Computed values

LDA gives WSnSe4 (Pmn21, No. 31) (in the WSnS4 lattice) a calculated band gap of 0.00 eV.
PBE0@PBE gives MgCdSTe (R3m, No. 160) (biaxial ε∥ = +1%, (11-20) plane) a calculated band gap of 2.02 eV.
GW (G0W0 from PBE) predicts that rock-salt KBr (at a pressure of 2 GPa) has a calculated band gap of 7.25 eV. Experiment gives KBr (rock salt, Fm-3m) at ambient pressure a band gap of 7.4 eV (mostly low-temperature values).
HSE06@PBE gives ZnGeO2 (P4/nmm, No. 129) a calculated band gap of 2.47 eV.
PBE0@PBE gives CdZn3S3Se (Cm, No. 8) (biaxially strained by +1.6% in the (001) plane, cell otherwise fixed) a calculated band gap of 3.07 eV.
HSE06@PBE gives Mg3ZnS4 (C2/m, No. 12) (biaxial ε∥ = +2.4%, (010) plane) a calculated band gap of 2.48 eV.
HSEsol predicts that Na2InScF6 (Fm-3m, No. 225) has a calculated band gap of 3.27 eV.
LDA gives PbTiO3 (Amm2, No. 38) a calculated band gap of 1.85 eV.
HSE06@PBE predicts that SnSSe (Cm) (-0.8% biaxial strain in the (001) plane) has a calculated band gap of 1.41 eV. When SnSSe (alloy, P-3m1) is measured, the band gap is 1.59 eV (nanostructure, diffuse reflectance).
GW (G0W0 from PBEsol) gives GeSiO4 (Cmmm, No. 65) a calculated band gap of 5.08 eV.
GW (G0W0 from PBE) predicts that NaLiSe (F-43m, No. 216) has a calculated band gap of 4.09 eV.
PBE gives NaLiIr2O4 (P2/m, No. 10) a calculated band gap of 1.32 eV.